HSE run on Sc3Zn2Ga (P-3m1, no. 164) finished: calculated band gap Eg = 0.0 eV
r²SCAN run on ordered Ga0.75Al0.25P0.25Sb0.75, film with its surfaces parallel to the (11-20) planes, roughly 8 angstroms thick, using the ordered phase's crystallographic axes, outermost antimony atoms replaced by bismuth finished: calculated band gap Eg = 1.0 eV
HSE12s run on Sc5SiTe4 (I4/m, no. 87), (100)-oriented surface, 4.5 Å thick finished: calculated band gap Eg = 0.0 eV
MGGAC run on Cs2UBr6 (Fm-3m, no. 225), (111)-oriented surface, 12.7 Å thick finished: calculated band gap Eg = 1.7 eV
HISS run on pyrite-type MgO2, (110)-oriented surface, 5.1 Å thick finished: calculated band gap Eg = 4.7 eV [experiment: MgO2 (Pa-3): optical gap = 4.41 eV (nanostructure, UV-Vis absorption)]
LDA run on Rh2NiAl (Fm-3m, no. 225) finished: calculated band gap Eg = 0.0 eV
HSE06+D3(BJ) run on Ta2BSe2 (R-3m), sheet, 1 layer finished: calculated band gap Eg = 0.0 eV
HSE run on Ca2Cu3Ga (P63/mmc, no. 194) finished: calculated band gap Eg = 0.0 eV
HISS run on Co4Pd3Mn2 (C2/m, no. 12) finished: calculated band gap Eg = 0.0 eV
HSE run on C49 TiSi2 (Cmcm), (110) surface, 17.0 Å film finished: calculated band gap Eg = 0.0 eV [experiment: bulk TiSi2 (C49, Cmcm): band gap = 0 eV (metallic, no gap)]
r²SCAN run on KNaNbOF5 (P4/nmm, no. 129), (100)-oriented surface, 11.9 Å thick finished: calculated band gap Eg = 4.7 eV
HSE run on ordered Sc2Mg0.5Cd0.5S4 (F-43m, no. 216) finished: calculated band gap Eg = 2.2 eV
HSE run on W2ReMoS6Se2, nanosheet finished: calculated band gap Eg = 0.0 eV
HSE run on ordered In0.8Al0.2P0.8As0.2 (I-4m2, no. 119) finished: calculated band gap Eg = 1.6 eV
TM run on Ag6ZnSn2 (Immm, no. 71), (110)-oriented surface, 11.4 Å thick finished: calculated band gap Eg = 0.0 eV
HSE run on TaRh2, film with its surfaces parallel to the (001) planes, approx. thickness 12 Å, Ir instead of the outermost Rh finished: calculated band gap Eg = 0.0 eV
HSE run on Ta3Al (Cmcm, no. 63), (001)-oriented surface, 4.7 Å thick finished: calculated band gap Eg = 0.0 eV [experiment: bulk Ta3Al (phase not stated): band gap = 0 eV (metallic, no gap)]
rev-vdW-DF2 run on CaMg5Sn6 (C2/m, no. 12), (010)-oriented surface, 21.5 Å thick finished: calculated band gap Eg = 0.0 eV
HSE run on Hf2ZrCoCu2Al3 (Amm2), (010) surface, 22.3 Å film finished: calculated band gap Eg = 0.0 eV
HISS run on InGaTe2 (P-3m1), sheet, 2 layers finished: calculated band gap Eg = 1.8 eV
r²SCAN run on ordered ZnTa0.5Nb1.5N4 (R-3m, no. 166) finished: calculated band gap Eg = 0.3 eV
GGA-PBEsol run on Sc2Pt5Zn (Pbam, no. 55), (100)-oriented surface, 5.6 Å thick finished: calculated band gap Eg = 0.0 eV
HSE run on CdMn2Br6 (P-31m, no. 162), nanosheet, 1L finished: calculated band gap Eg = 4.3 eV
r2SCAN+rVV10 run on SnGeTe3 (P-31m, no. 162), nanosheet, 2 layers thick finished: calculated band gap Eg = 0.0 eV